compound, space group, system, theory, remark, result, experimental value
NbPtS₂Se₂, Pm, pressurized to 1 GPa, GFN1-xTB (tight binding), doubtful: it relaxed to a cell whose proportions differ from the given one's by over 8%, density of states within about 0.2 eV of the Fermi level 0.632 states/eV per atom, -
Ba₂MgAg₃Sn₄ intermetallic, P-4m2, -, PBEsol, -, density of states within about 0.2 eV of the Fermi level 0.435 states/eV per atom, -
TiNbCo₄ intermetallic, Pmma, -, PBEsol, -, volume 12 Å³ per atom, -
RhCo₃Ni intermetallic, Imm2, -, PBEsol, -, density 10.13 g/cm³; mean distance to the nearest neighbour 2.418 Å; lattice constant a 2.532 Å; lattice constant b 3.496 Å; lattice constant c 12.54 Å; mean distance from the Rh site to its 12 nearest neighbours 2.539 Å, -
RuF₂I₂, Cmmm, -, rVV10, not the ground state, density 6.096 g/cm³; mean distance to the nearest neighbour 2.261 Å; lattice constant a 7.130 Å; lattice constant b 7.521 Å; lattice constant c 3.992 Å; mean distance from the I site to its 2 nearest neighbours 2.708 Å, -
C₂MgN₂Se₂, P2₁/c, -, PET-OMAD-S+D3(BJ) (machine-learned potential), -, volume 18 Å³ per atom, -
Pt₄Ni₃PdAu₄In₄, I4mm, -, PET-OMat-S (machine-learned potential), -, volume 16 Å³ per atom, -
stannite-type CuMn₂InSe₄, -, -, HSE06, -, lattice constant a 5.865 Å; lattice constant c 11.78 Å; density 4.951 g/cm³; mean distance to the nearest neighbour 2.504 Å, "a = 5.811, c = 11.574 Å (powder X-ray diffraction)"
Pu4YCo3, I4/mcm, -, r2SCAN, doubtful, energy of formation 0.0 eV per atom, -
V₈Ga₄BC₃, R3m, -, PBEsol, -, volume 12 Å³ per atom, -
tetragonal perovskite monostrontium ruthenate, I4/mcm, ε_biax = +2.4% in the (100) plane, PBEsol, -, net moment 0.3 μB per atom, "unstrained SrRuO3 (orthorhombic perovskite, Pnma): saturation moment per atom 0.28 μB"
Nb6V5Ni, Immm, -, HSE06, -, volume 15 Å³ per atom, -
C₆H₄F₈N₂O₆, P-1, pressurized to 1 GPa, HISS, doubtful, hole mass (harmonic mean over directions) 4.720 m_e, -
XeF4, I4/m, +1.5% shear strain between [001] and [110], rVV10, -, calculated smallest direct gap 2.987 eV, -
LiScTaCoCu2Al3, Pm, +1.6% biaxial strain in the (001) plane, PET-MAD-S 1.6 (machine-learned potential), -, volume 15 Å³ per atom, -
Sn₃NO₄F₃, R3, -, r2SCAN, -, mean electron mass 1.95 electron masses, -